Computed values

With MN12-SX, we obtain for HfS₂Se₂Zr (Cm, No. 8) (uniaxially strained by +3% along [010], zero transverse strain) a theoretical smallest direct gap of 1.710 eV.

Calculations on theta-Al2O3 (C2/m) with HSE yield a theoretical smallest direct gap of 6.878 eV. Measurements on Al2O3 (α, R-3c) find a band gap of 8.8 eV (direct).

Calculations on Cs2TeI4 (I4/mmm) with SCAN+rVV10 yield a theoretical smallest direct gap of 1.688 eV.

Calculations on In3SiCN3 (Pm) with BLYP yield a theoretical smallest direct gap of 0.896 eV.

Calculations on potassium bifluoride (KHF₂) (R3̄m, No. 166) with WC yield a theoretical smallest direct gap of 7.140 eV.

Calculations on K₂NbO₆Ta (R3m, No. 160) with HSE yield a theoretical smallest direct gap of 3.181 eV.

Calculations on anatase HfO2 (I41/amd) (-2% uniaxial strain along [001]) with GLLB-SC yield a theoretical smallest direct gap of 7.731 eV. Experimentally, unstrained HfO2 (phase not stated) has a smallest direct gap of 5.9 eV.

With GGA-PBEsol, we obtain for Cl₆PoRb₂ (I4/m, No. 87) a theoretical smallest direct gap of 3.474 eV.

Calculations on BiFO₂Pb (P2₁/m, No. 11) ([001] axis strained uniaxially by -0.75%) with DD-r2SCANH yield a theoretical smallest direct gap of 4.205 eV.

With HSE, we obtain for Ba₂BrClO₂Zn (I4mm, No. 107) a theoretical smallest direct gap of 4.196 eV.

Calculations on In2SnTeO8 (Cmmm) (at 6 GPa) with r2SCANh yield a theoretical smallest direct gap of 2.666 eV.

Calculations on Sr4SbCl5 (Immm) with evGW@r2SCAN yield a theoretical smallest direct gap of 3.264 eV.

With BEEF-vdW, we obtain for RbKCaH4 (I4mm) a theoretical smallest direct gap of 3.639 eV.

With DSH, we obtain for SrO (P63/mmc) (started as wurtzite) a theoretical smallest direct gap of 5.804 eV. In the lab, SrO (NaCl structure, Fm-3m) shows a smallest direct gap of 5.79 eV (2 K, at X).

With TASK, we obtain for Cd₄O₈SiSn (I4̄, No. 82) a theoretical smallest direct gap of 2.579 eV.

Calculations on AgF₄La (P4/mmm, No. 123) with DD-RSH-CAM yield a theoretical smallest direct gap of 7.854 eV.

With HISS, we obtain for ZnAlGaSe2STe (P1) a theoretical smallest direct gap of 3.137 eV, a harmonic mean of the directional hole effective masses of 0.398 m_e, a VRH shear modulus G of 27.26 GPa, a Young's modulus E in the Hill approximation of 68.01 GPa, a Poisson's ratio (Voigt–Reuss–Hill average) of 0.247 and a polycrystalline longitudinal sound velocity of 4.215 km s⁻¹.

Calculations on CaSn₅Te₆ (C2/m, No. 12) with GGA-PBEsol yield a theoretical smallest direct gap of 0.298 eV.

Calculations on cadmium telluride (CdTe) (P4₂/mnm, No. 136) with PBEsol+D3 yield a theoretical smallest direct gap of 0.891 eV. Experimentally, CdTe (F-43m) has a band gap of 1.44 eV.

Calculations on NaAuBaTeSe (P2) (-0.8% uniaxial strain along [010]) with M05-2X yield a theoretical smallest direct gap of 5.408 eV.

With HSE06+D3, we obtain for hexabromodisilane (SiBr₃) (R3̄, No. 148) (2 GPa) a theoretical smallest direct gap of 5.346 eV.

Calculations on Au₂CdSeSiTe₃ (Cm, No. 8) with GGA-PBEsol (remark: doubtful: the gap is so narrow that the bands may be crossed or inverted) yield a theoretical smallest direct gap of 0.118 eV.

Calculations on HRhSe₂ (Pmn2₁, No. 31) with HSE06+D3(BJ) yield a theoretical smallest direct gap of 1.009 eV, a VRH shear modulus G of 32.24 GPa, a Young's modulus E in the Hill approximation of 78.25 GPa and a Poisson's ratio (Voigt–Reuss–Hill average) of 0.213.

With HISS, we obtain for Ba2TiSnO6 (Fm-3m) a theoretical smallest direct gap of 5.358 eV.